PbFCl-type yttrium oxychloride, (100) slab, thickness t = 5.9 Å / LDA / conduction band minimum below the vacuum level: 3.36 eV
InAl2PAs2 in I-4m2, (100) surface, 8.1 Å film / LDA / ionization potential (IP): 5.36 eV
Cs2SnGeBr4Cl2 in Pmmm / PBE+D3 / computed bandgap energy: 0.38 eV
SnZrS4 in P2/m, sheet, 4 monolayers / HSE06 / ionization potential (IP): 7.02 eV
GaSc2N3 in Immm, (010) slab, thickness t = 4.5 Å / revPBE / conduction band minimum below the vacuum level: 2.52 eV
Sc2F3Br3 in R3, sheet, 5 monolayers / PBE+D3(BJ) (remark: doubtful) / conduction band minimum below the vacuum level: 3.17 eV
SnSSe, sheet, under +2.4% of biaxial strain in its plane / PBEsol (remark: doubtful) / conduction band minimum below the vacuum level: 5.21 eV
SnO (stannous oxide), sheet / r2SCAN+rVV10 (remark: doubtful: the cells may differ in a second way, such as a distortion that only some of them made, so their differences needn't come from the stated change) / conduction band minimum below the vacuum level: 2.55 eV
CdSe in Fm-3m, (001) surface, 8.6 Å film / PBE / mean NN distance: 2.824 angstrom / film thickness t from the outermost nuclear positions: 5.820 angstrom / shortest nearest-neighbor distance: 2.775 angstrom
GaIn2As3 in P3m1, (11-20) slab, thickness t = 6.3 Å / LDA / computed bandgap energy: 0.33 eV
Ag2S (silver sulphide) in Cmcm, (100) slab, thickness t = 9.2 Å / r2SCAN+D3(BJ)-ATM / ionization potential (IP): 5.98 eV
InCsTe3 in P21/c, (010) slab, thickness t = 19.9 Å / PBE / conduction band minimum below the vacuum level: 3.15 eV
MgAgAs-type NiLuSb, cobalt atom occupying a nickel lattice site, 1-in-8 replacement / PBEsol / unit-cell edge length a: 6.184 angstrom / mean dopant-site bond length (CN = 8): 2.659 angstrom / relative change in volume per atom: 0.027 %
ordered In0.5Ga0.5As0.5Sb0.5 in R3m / PBEsol / average volume per atom: 28.6 A^3/atom
VWSi4 in C2/m / PBE / unit-cell edge length a: 8.472 angstrom / lattice constant b: 3.199 angstrom / cell length c: 6.366 angstrom / mass per unit volume: 7.208 g/cm3 / mean NN distance: 2.582 angstrom / lattice parameter β (conventional cell): 112.1 °
NbN (niobium mononitride), (10-10) film, ca. 8 Å thick, outermost niobium exchanged for hafnium / PBE / workfunction: 3.86 eV
Mo4S4SeTe3 in P3m1, Sb substituting for Te (site 3 of 3), 1 in 9 / rev-vdW-DF2 / substitution energy E_sub: 0.68 eV
GaAl2Li3O6 in C2/m / LDA (remark: doubtful: it includes the strain energy of another functional's geometry) / formation energy referenced to the R-3m phases of LiAlO2 and LiGaO2: 7.641 meV atom⁻¹
SiO2 (silicon dioxide) in I-4, (110) slab, thickness t = 12.5 Å / PBE / computed Eg (direct): 3.738 eV [lab value: bulk SiO2 (P42/mnm): optical gap = 8.75 eV (single crystal, 290 K, optical absorption threshold)]
IrO2 in Pa-3, (001) surface, 4.9 Å film / revPBE / near-Fermi-level density of states (DOS, window half-width ≈ 0.2 eV): 0.807 states/eV per atom
hexagonal tungsten mononitride in P-6m2 / PET-OMAD-S (machine-learned potential) / average volume per atom: 10.1 A^3/atom [lab value: volume = 10.23 Å³/atom (diffraction)]
merenskyite (palladium ditelluride), (10-10) slab, thickness t = 7.1 Å / r²SCAN / workfunction: 4.89 eV
wurtzite CdTe in P63mc / PBEsol / formation energy per atom: -0.38 eV atom⁻¹ [lab value: CdTe (ZnS type, F-43m): formation enthalpy = -102.5 kJ/mol (298 K)]
ScAlO3 (scandium aluminate) in R-3, (11-20) slab, thickness t = 10.0 Å / r²SCAN / computed Eg (direct): 4.117 eV
B27 titanium monosilicide, (001) slab, thickness t = 9.8 Å / PBE / workfunction: 4.09 eV
LaIn2Ga4 in Cmm2 / r²SCAN (remark: doubtful: it includes the strain energy of another functional's geometry) / formation energy referenced to the P4/nbm phases of LaIn6 and LaGa6: 35.33 meV atom⁻¹
TaC in F-43m, (110) surface, 13.6 Å film / LDA / workfunction: 4.39 eV [lab value: TaC (Fm-3m): work function = 3.8 eV]
In3AsSb2 in P3m1, lead atom occupying an indium lattice site (next to 1 As and 3 Sb), 1-in-12 replacement / MACE-MPA-0 (machine-learned potential) / substitution energy E_sub: 0.74 eV
TaMoSe4, sheet / PBEsol+SOC (remark: doubtful: it includes the strain energy of another functional's geometry) / formation energy per atom: -0.73 eV atom⁻¹
ordered In0.4Ga0.4Al0.2P in Cm, (010) slab, thickness t = 6.0 Å / PET-OMat-S (machine-learned potential) / specific surface energy: 0.72 J/m²
GaP (gallium(III) phosphide), (110) film, ca. 12 Å thick, outermost phosphorus exchanged for antimony / HSE06@PBE / computed Eg (direct): 1.174 eV
TiZrNTe2 in R3m, sheet, 1 layer / LDA / cleaving energy: 0.21 J/m²